Calculated properties

Zr3BiTe in P21/m / r²SCAN+rVV10 / formation energy: -0.68 eV per atom
GeAs2O5 in Pnma / hybrid DFT (HSE06) / theoretical least direct gap: 3.40 eV / theoretical band gap with spin-orbit coupling: 2.86 eV
Ca2AlF7 in Pnma / DFT (r2SCAN) / magnetic moment: 0.00 μB per atom
Y2Hf2O5Se2 in I4/mmm / DFT (r2SCAN) / theoretical Kane energy of the transition across the least direct gap: 0.98 eV
Mn2Fe3Al4 in I4/mmm / DFT (r2SCAN) / magnetic moment: 0.00 μB per atom
La2SnTe in C2/c, temperature: 300, mass of: La, mass: 60.0 / Boltzmann equation in the hybrid HSE06, with La's mass set to 60 (remark: without scattering by electrons; metallic, and in good metals electrons carry most of the heat; the lattice part leaves out scattering by electrons, so may be too high) / mean lattice thermal conductivity at 300 K by the Boltzmann equation in HSE06, with one element's mass changed: 11.38 W/(m K) / lattice thermal conductivity in its best direction at 300 K by the Boltzmann equation in HSE06, with one element's mass changed: 11.53 W/(m K) / lattice thermal conductivity in its worst direction at 300 K by the Boltzmann equation in HSE06, with one element's mass changed: 11.17 W/(m K) / ratio of the best direction's lattice thermal conductivity to the worst's at 300 K by the Boltzmann equation in HSE06, with one element's mass changed: 1.03 / mean lattice thermal conductivity with one isotope of each element at 300 K by the Boltzmann equation in HSE06, with one element's mass changed: 11.86 W/(m K) / lattice thermal conductivity along a at 300 K by the Boltzmann equation in HSE06, with one element's mass changed: 11.53 W/(m K)
Y3AuO in Pnma, temperature: 300 / hybrid DFT (HSE06) / share of the heat-carrying phonons' scattering that is by four-phonon collisions at 300 K by the Boltzmann equation in HSE06: 4.4 % / free path beyond which half of the heat is carried at 300 K by the Boltzmann equation in HSE06: 33.4 nm
LaPt2B2C (lanthanum platinum borocarbide) in I4/mmm / r²SCAN+rVV10 / volume: 13.4 Å³ per atom
CuHg2AlS4 in I-4 / hybrid DFT (HSE06) / theoretical least direct gap: 1.38 eV
Zr2Ge(0 0 1) in I4/mcm / DFT (r2SCAN) / work function: 4.18 eV
As4O5Cl2 in P21/c / an optimally tuned hybrid (PBE-based, with a spin-orbit correction) / theoretical excess of the least direct gap over the band gap, by the optimally tuned hybrid: 0.00 eV
Li2ZnF4 in Imma, temperature: 300 / hybrid DFT (HSE06) / lattice thermal conductivity along c at 300 K by the Boltzmann equation in HSE06: 3.35 W/(m K) / rise in the lattice thermal conductivity in HSE06 at 300 K with one isotope of each element: 0.6 %
MnZrO3 in R3c / r²SCAN+U / free path beyond which half of the heat is carried at 300 K by the Boltzmann equation in r2SCAN+U: 47.8 nm / share of the heat-carrying phonons' scattering that is by four-phonon collisions at 300 K by the Boltzmann equation in r2SCAN+U: 7.2 %
α-silver gallate / ensemble Monte Carlo (on r²SCAN's valleys corrected by HSE06) / electron mobility along the field by Monte Carlo: 450 cm²/(V s) / mean velocity of electrons over their first 50 nm at 300 kV/cm: 3.01 10⁷ cm/s
ScNiSn in P-62m / DFT (r2SCAN) / volume: 17.5 Å³ per atom; vs lab value: ScNiSn (Pnma): volume 18.03 Å³/atom (diffraction)
Nd(OH)2F in P21/m / r²SCAN+rVV10 / formation energy: -2.65 eV per atom
MgGa2SiN4 in I-42m / the Bethe-Salpeter equation for an X-ray absorption spectrum (on r²SCAN's bands) / cross-section at the first peak of the N K edge by the Bethe-Salpeter equation: 2.76 Mb
Y2ScTe4 in C2/m / DFT (r2SCAN) / bulk modulus: 40 GPa
TmMoO4Cl(2 0 -1) in C2/m / DFT (r2SCAN) / surface energy: 0.46 J/m²
Mg2AsN3 in Cmc21 / DFT (r2SCAN) / volume: 12.0 Å³ per atom
CaIn2N2 in R-3m / DFT (r2SCAN) / lattice thermal conductivity in its best direction at 300 K by the Boltzmann equation in r2SCAN: 18.22 W/(m K)
thortveitite (scandium pyrosilicate) in C2/m / DFT (r2SCAN) / lattice thermal conductivity in its best direction at 300 K by the Boltzmann equation in r2SCAN: 10.90 W/(m K)
Co2FeGa in Fm-3m / r²SCAN, at 300 K with vibrations / volume at 300 K with vibrations by r2SCAN: 11.53 Å³ per atom; vs lab value: volume 11.80 Å³/atom (diffraction)
NdB3O6 in C2/c / Boltzmann equation in the hybrid HSE06 / share of the lattice thermal conductivity that is tunnelling between modes at 300 K by the Boltzmann equation in HSE06: 8.69 % / ratio of the best direction's lattice thermal conductivity to the worst's at 300 K by the Boltzmann equation in HSE06: 3.18 / lattice thermal conductivity in its worst direction at 300 K by the Boltzmann equation in HSE06: 2.77 W/(m K) / mean width of the phonons, as a share of their frequency, at 300 K by the Boltzmann equation in HSE06: 1.82 % / mean lattice thermal conductivity in HSE06 at 300 K: 4.89 W/(m K)